Simulation summary

Formula & Symmetry & System & Functional & Remark & Result & lab value \\
\hline
HfZrTi₂S₈ & Pm, monoclinic & - & PBEsol+U & - & mean electron mass 0.45 electron masses & - \\
HfZrGeTiO₈ & I4̄, tetragonal & - & DFT (PBE) & - & density 6.660 g/cm³; mean distance to the nearest neighbour 1.882 Å; lattice constant a 4.945 Å; lattice constant c 10.57 Å; mean distance from the Ti site to its 4 nearest neighbours 1.866 Å & - \\
SnSi₄Ge₅ & I4̄, tetragonal & -1.6% strain applied along the [001] axis & r2SCAN meta-GGA & - & calculated band gap 0.58 eV & - \\
Ag3Sb & Pmm2 & +0.8% uniaxial strain along [100] & r2SCAN meta-GGA & - & density of states within about 0.2 eV of the Fermi level 0.279 states/eV per atom; mean Fermi velocity 8.982 10⁵ m/s; energy relative to the unstrained cell 0.217 meV/atom; uniaxial stress, positive in tension 0.385 GPa & - \\
LaAlPAs & Pmm2, orthorhombic & - & DFT (PBE) & - & energy of formation -0.70 eV per atom & - \\
PbFI & - & sheet, +1.5% biaxial strain in its plane & HSE06 hybrid DFT & - & calculated smallest direct gap 3.570 eV & - \\
Pb3Hf2TiO9 & P4/mmm & - & r2SCAN meta-GGA & - & calculated smallest direct gap 2.080 eV & - \\
L12 Ni₃Mn & Pm3̄m, cubic & - & MACE-MPA-0 (machine-learned potential) & - & volume 11.4 Å³ per atom & volume = 11.60 Å³/atom (diffraction) \\
monoclinic HfO2 & P21/c & +1.5% biaxial strain in the (001) plane & DFT (PBE) & - & mean in-plane stress, positive in tension 5.842 GPa & - \\
MgCd₃S₂Se₂ & P3m1, trigonal & - & PET-MAD-S 1.6 (machine-learned potential) & - & shear modulus (Hill average) 16.77 GPa; Young's modulus (Hill average) 45.56 GPa; elastic constant C11 76.20 GPa; elastic constant C12 44.72 GPa; elastic constant C13 38.22 GPa; elastic constant C33 89.49 GPa & - \\
FePtNi₆ & P4/mmm, tetragonal & +3% strain applied along the [110] axis & optB88-vdW & - & density of states within about 0.2 eV of the Fermi level 1.303 states/eV per atom; spin polarisation near the Fermi level -64.06 %; largest spin moment on one atom 2.835 μB & - \\
simple cubic silicon & - & biaxial ε∥ = -2%, (111) plane & PW91 & - & density of states within about 0.2 eV of the Fermi level 0.408 states/eV per atom; mean Fermi velocity 13.29 10⁵ m/s & - \\
PZT 50/50 & Amm2, orthorhombic & -1% strain applied along the [100] axis & PBE0 & - & calculated band gap 4.02 eV & - \\
Ti2Pd3AlI2 & I-4m2 & - & DFT-LDA & doubtful: it includes the strain energy of another functional's geometry & energy of formation -0.63 eV per atom & - \\
SnPb₂S₃ & I4/mmm, tetragonal & +1.5% strain applied along the [001] axis & AM05+SOC & - & volume 25.3 Å³ per atom & - \\
rutile NiF2 & P42/mnm & - & DFT (PBEsol) & not the ground state & volume 10.9 Å³ per atom & volume = 11.11 Å³/atom (diffraction) \\